ordered Al0.75In0.25N (Pm-3m) by GGA-PBE (remark: doubtful: it includes the strain energy of another functional's geometry) -> energy of mixing ΔE_mix (reference states: AlN and InN, both in space group Fm-3m) 283.6 meV atom⁻¹
CsCl-type CsAu by GGA-PBE -> V/N 42 Å^3/atom; vs experimental value: volume = 38.60 Å³/atom (293 K, diffraction)